Simulation summary

Within LDA, 3R-MoSe2 is found to have a volume of 19.7 A^3/atom. Within LAK, TaNb2VN4 [No. 25] (under 9 GPa pressure) is found to have a volume of 10.3 A^3/atom. Pt2ZnGe2 [No. 164] (under 6 GPa pressure) was studied in HSE03, where its volume equals 16.2 A^3/atom. Measurements on unstrained Ga2Se2Te (I41md) find a volume of 28.26 Å³/atom (diffraction). Within HSE06, Ga2Se2Te [No. 109] (+0.75% isotropic strain within the (001) plane) is found to have a volume of 29.7 A^3/atom. Within BEEF-vdW, FePdS2 [No. 187] (remark: doubtful) is found to have a volume of 16.2 A^3/atom. Within HSE06, ordered Hg0.2Zn0.8Se0.2Te0.8 [No. 8] is found to have a volume of 28.8 A^3/atom. Within PBEsol, ordered In0.75Al0.125Ga0.125P [No. 38] is found to have a volume of 24.0 A^3/atom. Ga4NP3 [P3m1] (at 6 GPa) was studied in vdW-DF3-opt1, where its volume equals 17.0 A^3/atom. ScSnCl5 [No. 71] was studied in r2SCAN, where its volume equals 30.5 A^3/atom. Within r2SCAN, Ni2N [No. 136] is found to have a volume of 9.6 A^3/atom. Within PBEsol, KTlInF7 [Immm] (Imm2 order with 100% unlike pairs) is found to have a volume of 15.7 A^3/atom. Within PBEsol, AgCuHgGeS4 [No. 82] (uniaxial [100] strain of -1%) is found to have a volume of 20.9 A^3/atom.